Calculated properties

With HSE, we obtain for BiNa2Rb (No. 59) a calculated direct gap E_g,dir of 0.333 eV.
In the lab, C3H3BrO2 (Cmc21) at ambient pressure shows a volume of 12.60 Å³/atom (291 K, diffraction). Calculations on C3H3BrO2 (No. 36) (at 2 GPa) with PBEsol+D4 yield an atomic volume of 10.3 Å³/atom.